Simulation summary

Ag2CuCoF6 (P2_1/c) by r²SCAN+U shifted to the HSE06 gap => refractive index at long wavelengths 1.67, electronic permittivity 2.78, refractive index at 589 nm 1.70, birefringence at long wavelengths 0.041, birefringence at 589 nm 0.046, Abbe number 31
Ba2AgInO4 (P4/mmm) by r²SCAN shifted to the HSE06 gap => refractive index at long wavelengths 2.04, electronic permittivity 4.17, refractive index at 589 nm 2.12, birefringence at long wavelengths 0.081, birefringence at 589 nm 0.095, onset of direct absorption at 1 per μm 3.61 eV
VO2F (P3_1) by r²SCAN shifted to the HSE06 gap => refractive index at long wavelengths 2.22, electronic permittivity 4.93, refractive index at 589 nm 2.34, birefringence at long wavelengths 0.189, birefringence at 589 nm 0.228, Abbe number 13
RbKLiAs (R3m) by r²SCAN+rVV10 shifted to the HSE06 gap => refractive index at long wavelengths 2.57, electronic permittivity 6.58, refractive index at 589 nm 3.12, birefringence at long wavelengths 0.087, birefringence at 589 nm 0.875, onset of direct absorption at 1 per μm 0.83 eV
cubic Li2S by r²SCAN shifted to the HSE06 gap => refractive index at long wavelengths 1.94, electronic permittivity 3.76, refractive index at 589 nm 1.99, Abbe number 26, onset of direct absorption at 1 per μm 5.36 eV, calculated onset above band gap 1.02 eV
ZrNCl (R-3m) by r²SCAN+rVV10 shifted to the HSE06 gap => refractive index at long wavelengths 2.31, electronic permittivity 5.33, refractive index at 589 nm 2.39, birefringence at long wavelengths 0.117, birefringence at 589 nm 0.143, Abbe number 21; vs lab value: electronic permittivity 5 (in the basal plane, optical reflectivity)
Ag2InF5 (Pnma) by r²SCAN shifted to the HSE06 gap => refractive index at long wavelengths 1.68, electronic permittivity 2.81, refractive index at 589 nm 1.70, birefringence at long wavelengths 0.009, birefringence at 589 nm 0.010, Abbe number 39
C4H4O4 (P2_1/c) by r²SCAN+rVV10 shifted to the HSE06 gap => refractive index at long wavelengths 1.70, electronic permittivity 2.88, refractive index at 589 nm 1.73, birefringence at long wavelengths 0.496, birefringence at 589 nm 0.552, Abbe number 26
Nd2Ti2O5S2 (I4/mmm) by r²SCAN shifted to the HSE06 gap => refractive index at long wavelengths 2.39, electronic permittivity 5.69, refractive index at 589 nm 2.51, birefringence at long wavelengths 0.013, birefringence at 589 nm 0.024, onset of direct absorption at 1 per μm 2.81 eV
C2H8INS (P2_1/c) by r²SCAN+rVV10 shifted to the HSE06 gap => refractive index at long wavelengths 1.78, electronic permittivity 3.18, refractive index at 589 nm 1.82, birefringence at long wavelengths 0.067, birefringence at 589 nm 0.071, Abbe number 31
MgIn2S4 (P4122) by r²SCAN shifted to the HSE06 gap => refractive index at long wavelengths 2.45, electronic permittivity 5.99, refractive index at 589 nm 2.66, birefringence at long wavelengths 0.003, birefringence at 589 nm 0.000, onset of direct absorption at 1 per μm 2.27 eV
MgHg2Cd2Te5 (I-4m2) by r²SCAN+rVV10 shifted to the HSE06 gap => refractive index at long wavelengths 2.89, electronic permittivity 8.34, refractive index at 589 nm 3.13, birefringence at long wavelengths 0.041, birefringence at 589 nm 0.039, onset of direct absorption at 1 per μm 1.10 eV
CaPbMgCl6 (P-31c) by r²SCAN shifted to the HSE06 gap+SOC => refractive index at long wavelengths 1.85, electronic permittivity 3.41, refractive index at 589 nm 1.89, birefringence at long wavelengths 0.019, birefringence at 589 nm 0.020, Abbe number 24
PuBr4 (C2/m) by r²SCAN+rVV10 shifted to the HSE06 gap => refractive index at long wavelengths 2.27, electronic permittivity 5.14, refractive index at 589 nm 2.59, birefringence at long wavelengths 0.243, birefringence at 589 nm 0.387, onset of direct absorption at 1 per μm 1.64 eV
CuAsSe2 (Pna2_1) by r²SCAN shifted to the HSE06 gap => refractive index at long wavelengths 3.85, electronic permittivity 14.8, refractive index at 589 nm 3.67, birefringence at long wavelengths 0.915, birefringence at 589 nm 0.648, onset of direct absorption at 1 per μm 0.75 eV
dry ice (CO2) by r²SCAN+rVV10 shifted to the HSE06 gap => refractive index at long wavelengths 1.51, electronic permittivity 2.29, refractive index at 589 nm 1.53, Abbe number 67, onset of direct absorption at 1 per μm 9.39 eV, calculated onset above band gap 0.66 eV; vs lab value: refractive index 1.41 (solid, at 589 nm)
OsOF5 (Pna21) by r²SCAN+rVV10 shifted to the HSE06 gap => refractive index at long wavelengths 1.89, electronic permittivity 3.58, refractive index at 589 nm 1.96, birefringence at long wavelengths 0.092, birefringence at 589 nm 0.096, Abbe number 14
RuAsP (Pmn2_1) by r²SCAN shifted to the HSE06 gap => refractive index at long wavelengths 4.02, electronic permittivity 16.2, refractive index at 589 nm 5.15, birefringence at long wavelengths 0.416, birefringence at 589 nm 0.938, onset of direct absorption at 1 per μm 1.69 eV
CsSrDyCl6 (P312) by r²SCAN+rVV10 shifted to the HSE06 gap => refractive index at long wavelengths 1.60, electronic permittivity 2.55, refractive index at 589 nm 1.62, birefringence at long wavelengths 0.009, birefringence at 589 nm 0.009, Abbe number 45
CuCrP2S6 (P2_1/c) by r²SCAN+rVV10 shifted to the HSE06 gap => refractive index at long wavelengths 2.67, electronic permittivity 7.13, refractive index at 589 nm 2.96, birefringence at long wavelengths 0.438, birefringence at 589 nm 0.584, onset of direct absorption at 1 per μm 2.37 eV
C12H12F4O8Zn (P-1) by r²SCAN+rVV10 shifted to the HSE06 gap => refractive index at long wavelengths 1.64, electronic permittivity 2.68, refractive index at 589 nm 1.67, birefringence at long wavelengths 0.210, birefringence at 589 nm 0.238, Abbe number 28
Ba2SeCl2 (P-3m1) by r²SCAN+rVV10 shifted to the HSE06 gap => refractive index at long wavelengths 1.91, electronic permittivity 3.67, refractive index at 589 nm 1.97, birefringence at long wavelengths 0.033, birefringence at 589 nm 0.039, Abbe number 22
CsLiNpBr6 (P-31c) by r²SCAN+rVV10 shifted to the HSE06 gap => refractive index at long wavelengths 1.73, electronic permittivity 3.00, refractive index at 589 nm 1.77, birefringence at long wavelengths 0.011, birefringence at 589 nm 0.016, Abbe number 23
RbH4Cl (Pmmn) by r²SCAN shifted to the HSE06 gap => refractive index at long wavelengths 1.49, electronic permittivity 2.21, refractive index at 589 nm 1.50, birefringence at long wavelengths 0.039, birefringence at 589 nm 0.041, Abbe number 48
CuInP2Se6 (P-31c) by r²SCAN+rVV10 shifted to the HSE06 gap => refractive index at long wavelengths 2.93, electronic permittivity 8.57, refractive index at 589 nm 3.41, birefringence at long wavelengths 0.515, birefringence at 589 nm 0.745, onset of direct absorption at 1 per μm 1.70 eV
CsRbS2 (Pnma) by r²SCAN+rVV10 shifted to the HSE06 gap => refractive index at long wavelengths 1.80, electronic permittivity 3.26, refractive index at 589 nm 1.85, birefringence at long wavelengths 0.191, birefringence at 589 nm 0.215, Abbe number 21
CeYCl3 (C2/m) by r²SCAN+U shifted to the HSE06 gap => refractive index at long wavelengths 2.75, electronic permittivity 7.54, refractive index at 589 nm 2.04, birefringence at long wavelengths 0.432, birefringence at 589 nm 0.660, onset of direct absorption at 1 per μm 1.19 eV
CsGeVI6 (C2) by r²SCAN+U+rVV10 shifted to the HSE06 gap => refractive index at long wavelengths 2.44, electronic permittivity 5.97, refractive index at 589 nm 2.36, birefringence at long wavelengths 0.436, birefringence at 589 nm 0.061, onset of direct absorption at 1 per μm 0.66 eV
Ba2H3I (P-3m1) by r²SCAN shifted to the HSE06 gap => refractive index at long wavelengths 2.02, electronic permittivity 4.09, refractive index at 589 nm 2.10, birefringence at long wavelengths 0.026, birefringence at 589 nm 0.043, Abbe number 17
Mg14MnCrO16 (Pmmm) by r²SCAN+U shifted to the HSE06 gap => refractive index at long wavelengths 1.75, electronic permittivity 3.05, refractive index at 589 nm 1.77, birefringence at long wavelengths 0.018, birefringence at 589 nm 0.021, onset of direct absorption at 1 per μm 2.80 eV
MnVSb2O8 (Cmmm) by r²SCAN+U shifted to the HSE06 gap => refractive index at long wavelengths 2.06, electronic permittivity 4.25, refractive index at 589 nm 2.13, birefringence at long wavelengths 0.190, birefringence at 589 nm 0.204, onset of direct absorption at 1 per μm 2.53 eV
RuAsSe (P2_1/c) by r²SCAN shifted to the HSE06 gap => refractive index at long wavelengths 4.10, electronic permittivity 16.8, refractive index at 589 nm 4.70, birefringence at long wavelengths 0.128, birefringence at 589 nm 0.703, onset of direct absorption at 1 per μm 1.65 eV